With LDA, we obtain for NbO-type tungsten mononitride a mean density of states in a window of roughly ±0.2 eV centred on EF of 0.289 states/eV per atom. Calculations on 1T-hafnium disulfide with r2SCAN+D3(BJ) yield a softest optical mode frequency at q = 0 (negative if unstable) of 157.9 cm-1. Calculations on trigonal Cs2LiInF6 (space group P-3m1) with HSE06+BSE yield an exciton binding energy (lowest direct state) of 2.307 eV, a lowest bright exciton energy of 5.830 eV and a refractive index at λ = 589 nm from the Bethe–Salpeter equation of 1.546. Calculations on LaMoN3 (space group Ama2) with r²SCAN yield a softest optical mode frequency at q = 0 (negative if unstable) of 34.58 cm-1. With HSE, we obtain for Ce2Zn2Al4SiGe (space group Amm2) a mean density of states in a window of roughly ±0.2 eV centred on EF of 0.446 states/eV per atom, a degree of spin polarisation around EF of 5.59 % and a largest local magnetic moment (spin contribution) of 0.978 μ_B. Calculations on Ca2MgZnGa4Al2 (space group C222) with PET-MAD-S 1.6 (machine-learned potential) yield a vt (polycrystal) of 2.973 km s⁻¹ and a ΘD (elastic) of 361.3 K. Calculations on AsTe2 (space group C2/m) (+4.5% shear strain between [001] and [010]) with PET-OMat-S (machine-learned potential) yield an elastic strain energy of 0.902 meV per atom and a shear stress of 0.218 GPa. With r²SCAN, we obtain for orthorhombic ordered Sc0.75Al0.25N (space group Cmmm) a ΔHf of -1.9 eV per atom. With r²SCAN, we obtain for tetragonal V3Pd2 (space group I4/mmm) a unit cell dimension a of 2.972 angstrom, a lattice parameter c of 15.73 angstrom, a ρ_calc of 8.741 g cm⁻³, an average distance from each atom to its closest neighbor of 2.566 angstrom and an average distance d_avg from V to the 14 nearest atoms of 2.757 angstrom. Calculations on CrB-type HfAl (space group Cmcm) with GGA-PBEsol yield a theoretical VBM–CBM gap of 0.0 eV. With r²SCAN, we obtain for tetragonal La2GeMoO8 (space group I-4) (+2.4% (001) biaxial strain) a theoretical VBM–CBM gap of 2.8 eV. Calculations on Cu2CdHfSe2Te2 (space group Fmm2) (+0.5% biaxial strain in the (001) plane) with r²SCAN (remark: without LO-TO splitting) yield a highest optical phonon frequency at Γ of 227 cm-1. With BLYP, we obtain for monoclinic CsGaS2 (space group C2) a theoretical VBM–CBM gap of 3.0 eV. Calculations on hexagonal LaRu (space group P6_3/mmc) with GGA-PBEsol yield a theoretical VBM–CBM gap of 0.0 eV. With r²SCAN, we obtain for rhombohedral Sn3NO4F3 (space group R3) a V/N of 17 Å3/atom. Calculations on LaRu2Si2B (space group P4/mmm) with GGA-PBEsol yield a basal-plane ρλ of 20.88 10⁻¹⁶ Ω m², a c-axis resistivity scaling figure of merit (ρ0λ) of 11.57 10⁻¹⁶ Ω m², a Voigt-Reuss-Hill Poisson ratio ν_VRH of 0.236, a longitudinal wave velocity of the polycrystalline aggregate of 6.693 km s⁻¹, a vt (polycrystal) of 3.932 km s⁻¹ and a ΘD (elastic) of 522.8 K. Calculations on CaO (quicklime) (+3.6% [110]/[001] shear strain) with GGA-PBEsol (remark: without LO-TO splitting) yield a highest optical phonon frequency at Γ of 274 cm-1. In experiments on unstrained CaO (Fm-3m), the highest zone-centre phonon is 311 cm⁻¹. With HSE, we obtain for rhombohedral CsB2NbO6 (space group R-3m) a theoretical lowest direct band-gap energy E_dir of 3.756 eV. Calculations on PN (space group P1) with r2SCANh yield a theoretical lowest direct band-gap energy E_dir of 2.949 eV. With HSE, we obtain for orthorhombic Cs2H2FBr3 (space group Fmm2) (lattice fixed to that of Cs2H2FCl3) (remark: without LO-TO splitting) a highest optical phonon frequency at Γ of 3134 cm-1. With r2SCAN-L, we obtain for trigonal CsPbSb (space group P3m1) a theoretical VBM–CBM gap of 0.5 eV. With r²SCAN, we obtain for rhombohedral ordered Si2.5Ge1.5C (space group R3m) (under 4 GPa pressure) a mean density of states in a window of roughly ±0.2 eV centred on EF of 0.119 states/eV per atom. Calculations on Ga2TeSe (space group R3m) (+1.5% biaxial strain in the (0001) plane) with HSE06+D3 yield a theoretical lowest direct band-gap energy E_dir of 1.032 eV, an elastic strain energy of 3.637 meV per atom and a ⟨σ∥⟩ (tension positive) of 1.456 GPa. As measured, GaTe0.5Se0.5 (alloy, monoclinic, C2/m) has a band gap of 1.8 eV (nanostructure, photoluminescence). Calculations on AlN (aluminum nitride) (-2.4% (10-10) biaxial strain) with HSE06+BSE yield a refractive index at λ = 589 nm from the Bethe–Salpeter equation of 2.209. As measured, unstrained AlN (P63mc) has a refractive index of 2.2.